Simulation summary

| Compound | Space group | System | Method | Remark | Formation energy [eV per atom] | measured |
|---|---|---|---|---|---|---|
| Ge3Sc2Se3Te3 | C2/m | - | optB88-vdW | doubtful: it includes the strain energy of another functional's geometry | -0.71 | - |
| rock-salt InN | Fm-3m | - | DFT (PBE) | - | 0.16 | InN (P63mc): formation enthalpy = -17 kJ/mol |
| cubic WCo2 | Fd-3m | - | DFT (PBEsol) | - | -0.03 | - |
| NaCl-type TlI | - | - | PET-MAD-S 1.6 (machine-learned potential) | doubtful: it includes the strain energy of another functional's geometry | -0.89 | TlI (Cmcm): formation enthalpy = -31.1 kcal/mol (298 K) |
| rhombohedral Sr4ZrO6 | R-3c | - | SevenNet-l3i5 (machine-learned potential) | - | -2.90 | - |
| cubic LaFeO3 | Pm-3m | - | DFT (PBE) | - | -2.38 | LaFeO3 (Pnma): formation enthalpy = -1351 kJ/mol (compiled experimental thermochemistry) |
| alpha-NiS | P63/mmc | initial structure: P63/mmc | DFT (PBE) | - | -0.28 | formation enthalpy = -92.8 kJ/mol, or -0.481 eV/atom (NiAs type, 298 K) |
| orthorhombic CGeSi | Imma | - | PET-OMat-S (machine-learned potential) | - | 0.66 | - |
| monoclinic La4C2N5 | C2/m | - | DFT (PBEsol) | - | -1.17 | - |
| tetragonal Cu2GaAlTe4 | I-4 | - | LAK | doubtful: it includes the strain energy of another functional's geometry | -0.40 | - |
| monoclinic PtPdIn2 | C2/m | - | DFT (PBEsol) | doubtful: it includes the strain energy of another functional's geometry | -0.33 | - |
| trigonal Ga4TeSeS2 | P3m1 | - | rSCAN | doubtful: it includes the strain energy of another functional's geometry | -0.62 | - |